Calculated properties

Task: estimate the r2SCAN result for In5NP2As2 (No. 160) (-1.6% isotropic strain within the (0001) plane).
Answer: lowest Γ-point phonon frequency excluding acoustic modes (imaginary reported as negative) 32.42 cm-1

Task: estimate the r2SCAN result for Sn7C (No. 215) (shear strain of +4.5% between the [001] and [110] directions).
Answer: average nearest-neighbour interatomic distance 2.499 Å, shortest center-to-vertex distance in the Sn coordination polyhedron 2.300 Å and maximum distance from Sn to its first-shell neighbors 2.851 Å

Task: estimate the r2SCAN result for Ga2AlAs3 (No. 25).
Answer: lowest Γ-point phonon frequency excluding acoustic modes (imaginary reported as negative) 60.14 cm-1, average lattice thermal conductivity at 300 K 33.06 W m⁻¹ K⁻¹ and κl,avg (300 K, no isotope scattering) 33.63 W m⁻¹ K⁻¹

Q: What does PBEsol give for ordered MoGe0.5Si1.5 (No. 38)?
A: The longitudinal wave velocity of the polycrystalline aggregate is 7.968 km s⁻¹, the shear sound speed (polycrystalline) is 5.043 km s⁻¹ and the Debye temperature from elastic constants is 691.0 K.

Q: What does r2SCAN give for Ag4Au2TaNbS8 (No. 115)?
A: The heat of formation is -0.53 eV per atom.

Task: estimate the PBEsol result for Al3PAsSb (P3m1).
Answer: calculated smallest direct gap 0.500 eV

Q: What does PBEsol give for InGaB2P4 (No. 38)?
A: The shear sound speed (polycrystalline) is 3.977 km s⁻¹ and the Debye temperature from elastic constants is 515.7 K.

Q: What does GW (G0W0@HSE06) give for AlB3N4 (No. 115) (+3% axial strain along [110] at fixed cross-section)?
A: The calculated smallest direct gap is 5.191 eV.

Q: What does MACE-MPA-0 (machine-learned potential) give for Cs2CdSeS (No. 46)?
A: The heat of formation is -1.02 eV per atom.

Task: estimate the PBEsol result for Nb3Ru4Mo (No. 123).
Answer: D(E) averaged from about 0.2 eV below to about 0.2 eV above EF 1.331 states/eV per atom

Q: What does PBEsol give for Cd3BeS3Te (No. 160)?
A: The me* is 0.16 m_0.

Task: estimate the LDA result for Ca3NBi (No. 194).
Answer: mean atomic volume 23.4 Å³ per atom
As measured, Ca3NBi (Pm-3m) has a volume of 23.36 Å³/atom (diffraction).

Task: estimate the MACE-MPA-0 (machine-learned potential) result for Sr2IrAgC (P4/mmm).
Answer: Voigt–Reuss–Hill shear modulus 26.90 GPa, Hill-averaged Young's modulus 69.99 GPa, c11 93.82 GPa, c12 19.99 GPa, c13 20.78 GPa and c33 272.3 GPa

Q: What does MACE-MPA-0 (machine-learned potential) give for zinc cyanamide (No. 122) (under an applied pressure of 6 GPa)?
A: The lowest Γ-point phonon frequency excluding acoustic modes (imaginary reported as negative) is 40.57 cm-1.

Task: estimate the PBEsol result for ZnCd4Se5 (R3m).
Answer: directional harmonic mean hole mass ⟨1/mh*⟩⁻¹ 0.151 m_0, Voigt–Reuss–Hill shear modulus 16.84 GPa, Hill-averaged Young's modulus 45.73 GPa, c11 79.11 GPa and c12 40.91 GPa

Task: estimate the r2SCAN result for ordered Al0.5Ga0.5N (No. 156) (2/2 superlattice).
Answer: average lattice thermal conductivity at 300 K 145.5 W m⁻¹ K⁻¹, κL perpendicular to c at 300 K 175.1 W m⁻¹ K⁻¹, lattice contribution to the c-axis thermal conductivity at 300 K 86.29 W m⁻¹ K⁻¹ and κl,avg (300 K, no isotope scattering) 156.4 W m⁻¹ K⁻¹

Q: What does rVV10 give for Ta2HfSnSe8 (No. 12)?
A: The heat of formation is -0.73 eV per atom.

Task: estimate the mBEEF result for K2NaInI4 (No. 10) (+0.75% [010] uniaxial strain).
Answer: strain energy 0.126 meV atom⁻¹ and longitudinal stress in uniaxial tension (+) or compression (−) 0.146 GPa

Q: What does HSE06 give for CsKPdCl4 (Pmmm)?
A: The calculated energy band gap is 3.31 eV.

Task: estimate the HSE12+SOC result for Ba4SnP (No. 123) (same cell size and shape as Sr4SnP).
Answer: calculated energy band gap 0.00 eV

Q: What does PBEsol give for VPd (No. 123)?
A: The bulk modulus is 223 GPa.

Task: estimate the LDA result for HgCdC4N4S4 (No. 82) (+1.5% [100] uniaxial strain).
Answer: strain energy 0.276 meV atom⁻¹ and longitudinal stress in uniaxial tension (+) or compression (−) 0.356 GPa

Q: What does rVV10 give for ordered PtSe1.2Te0.8 (No. 156) (+0.75% [11-20] uniaxial strain)?
A: The mean atomic volume is 23.5 Å³ per atom.

Task: estimate the PBEsol result for Ag2Au (I4/mmm) (+1% biaxial strain in the (001) plane).
Answer: D(E) averaged from about 0.2 eV below to about 0.2 eV above EF 0.281 states/eV per atom, mean magnitude of the group velocity on the Fermi surface 11.67 10⁵ m/s, strain energy 0.921 meV atom⁻¹ and direction-averaged in-plane stress σip (positive for tension) 0.720 GPa

Task: estimate the MACE-MPA-0 (machine-learned potential) result for CoAuAgIn2 (No. 156).
Answer: c44 28.01 GPa, νH 0.352, longitudinal wave velocity of the polycrystalline aggregate 3.337 km s⁻¹, shear sound speed (polycrystalline) 1.593 km s⁻¹ and Debye temperature from elastic constants 197.3 K

Q: What does PET-MAD-S 1.6 (machine-learned potential) give for Ir4CuPd5 (No. 10)?
A: The bulk modulus is 210 GPa.

Task: estimate the LAK result for polar orthorhombic hafnia (No. 29) (+0.5% [100] uniaxial strain).
Answer: calculated energy band gap 5.09 eV
Experiment gives unstrained HfO2 (monoclinic, P21/c) a band gap of 5.8 eV.

Task: estimate the HSE06 result for FeBiTe (P21/c) (remark: doubtful: the cells may differ in a second way, such as a distortion that only some of them made, so their differences needn't come from the stated change).
Answer: calculated smallest direct gap 1.007 eV

Q: What does r2SCAN give for CrAu2 (No. 194) (remark: not the ground state)?
A: The heat of formation is 0.14 eV per atom.

Task: estimate the PET-MAD-S 1.6+D3(BJ) (machine-learned potential) result for ordered In0.75Ga0.25Sb (No. 6).
Answer: lowest Γ-point phonon frequency excluding acoustic modes (imaginary reported as negative) 32.76 cm-1

Task: estimate the PBEsol result for HfWCu4 (No. 216).
Answer: net magnetic moment μ 0.16 μ_B/atom

Q: What does PBEsol give for Ca2ZnPAs (No. 36)?
A: The bulk modulus is 56 GPa.